{"formula": "Pt2Ta", "sg": "Immm", "case": "at 6 GPa", "xc": "r2SCAN+SOC", "electronic density of states near the Fermi level (within about 0.2 eV) [states/eV per atom]": 0.493, "average Fermi velocity [10⁵ m/s]": 6.187}
{"formula": "Rb2MnI4", "sg": "I4/mmm", "xc": "HSE06", "largest on-site spin moment [Bohr magnetons]": 4.666}
{"formula": "Ba2SrMn2O8", "sg": "R-3m", "xc": "PBEsol", "lowest zone-center optical phonon frequency (negative if imaginary) [cm^-1]": -60.46}
{"formula": "CuYOSe", "sg": "P4/nmm", "measured": "a = 3.879, c = 8.731 Å (tetragonal layered LaCuOS-type, powder XRD)", "xc": "r2SCAN", "cell length a [Å]": 3.871, "unit-cell edge length c [Å]": 8.740, "density ρ [g cm⁻³]": 6.274, "mean nearest-neighbour (NN) spacing [Å]": 2.368, "smallest first-neighbour distance of oxygen [Å]": 2.234, "d_max from O to its first coordination shell [Å]": 2.234}
{"formula": "ordered PbSe0.5Te0.5", "sg": "P4/nmm", "case": "+1.6% biaxial strain in the (001) plane", "xc": "PET-OMat-S (machine-learned potential)", "E_strained − E_unstrained [meV/atom]": 5.381, "mean in-plane stress σ_∥ (positive = tensile) [GPa]": 1.560}
{"formula": "Al2NbC2", "sg": "R-3m", "xc": "OFR2", "electronic density of states near the Fermi level (within about 0.2 eV) [states/eV per atom]": 0.262}
{"formula": "Ga3B2As5", "sg": "I-4m2", "xc": "r2SCAN", "E_f [eV per atom]": -0.15}
{"formula": "YPt2Li", "sg": "I4/mmm", "case": "on the lattice of YPt2Cu", "xc": "PBEsol", "electronic density of states near the Fermi level (within about 0.2 eV) [states/eV per atom]": 0.560, "average Fermi velocity [10⁵ m/s]": 4.975, "isotropically averaged Drude plasma energy [eV]": 5.282, "in-plane Drude plasma frequency [eV]": 5.398, "c-axis Drude plasma frequency [eV]": 5.044, "ρ_0λ averaged over transport directions [10⁻¹⁶ Ω m²]": 10.43}
{"formula": "Pb5SSe3Te", "sg": "R3m", "xc": "SevenNet-l3i5 (machine-learned potential)", "E_f [eV per atom]": -0.53}
{"formula": "AlBP2", "sg": "P3m1", "case": "+1% uniaxial strain along [1-100]", "xc": "MS1", "E_strained − E_unstrained [meV/atom]": 0.938, "uniaxial stress σ (positive in tension) [GPa]": 1.915}
{"formula": "NbTaAsP", "sg": "Imm2", "xc": "r2SCAN-L", "electronic density of states near the Fermi level (within about 0.2 eV) [states/eV per atom]": 0.142}
{"formula": "PtRh", "sg": "R-3m", "xc": "HISS", "remark": "doubtful: it includes the strain energy of another functional's geometry", "relative total energy (P4/mmm phase taken as zero) [meV/atom]": -0.38}
{"formula": "PdLaGe2Si", "sg": "I4mm", "xc": "HISS", "elastic stiffness c33 [GPa]": 158.9, "elastic stiffness c44 [GPa]": 62.81, "ν (Hill average)": 0.328, "longitudinal sound velocity v_l (polycrystalline) [km s⁻¹]": 4.776, "shear sound speed (polycrystalline) [km s⁻¹]": 2.417, "Θ_D (elastic) [K]": 300.9}
{"formula": "Cd2Hg2CaS5", "sg": "Imm2", "xc": "PBEsol", "E_f [eV per atom]": -0.70}
{"formula": "cubic CaSiO3 perovskite", "measured": "CaSiO3 (P-1): volume 13.36 Å³/atom (diffraction)", "xc": "B1WC", "volume per atom [Å³ per atom]": 9.0}
{"formula": "rhombohedral perovskite NbKO3", "case": "-0.75% uniaxial strain along [1-100]", "measured": "unstrained NbKO3 (P4mm): volume 12.98 Å³/atom (diffraction)", "xc": "r2SCAN", "volume per atom [Å³ per atom]": 13.0}
{"formula": "Sn2Ag2LaSr", "sg": "P-3m1", "xc": "SevenNet-0 (machine-learned potential)", "B_0 [GPa]": 47}
{"formula": "In4AuNiCa2", "sg": "Amm2", "xc": "optB88-vdW", "theoretical VBM–CBM gap [eV]": 0.00}
{"formula": "Fe6Al3VSi2", "sg": "Cmmm", "xc": "LDA", "electronic density of states near the Fermi level (within about 0.4 eV) [states/eV per atom]": 0.753}
{"formula": "GaIn5As2Sb4", "sg": "C2", "case": "+1.5% biaxial strain in the (001) plane", "xc": "r2SCAN", "remark": "without LO-TO splitting", "highest optical phonon frequency at Γ [cm^-1]": 210}
{"formula": "Ti2As", "sg": "P4/nmm", "xc": "LDA", "volume per atom [Å³ per atom]": 15.0}
{"formula": "Sr2LaTaSe6", "sg": "R-3", "xc": "GAM", "E_f [eV per atom]": -1.08}
{"formula": "Sc2SrSe4", "sg": "Fd-3m", "case": "on the lattice of SrLu2Se4", "xc": "r2SCAN", "remark": "without LO-TO splitting", "highest optical phonon frequency at Γ [cm^-1]": 245}
{"formula": "ZrSeTe", "sg": "P3m1", "xc": "rVV10", "electronic density of states near the Fermi level (within about 0.4 eV) [states/eV per atom]": 0.290}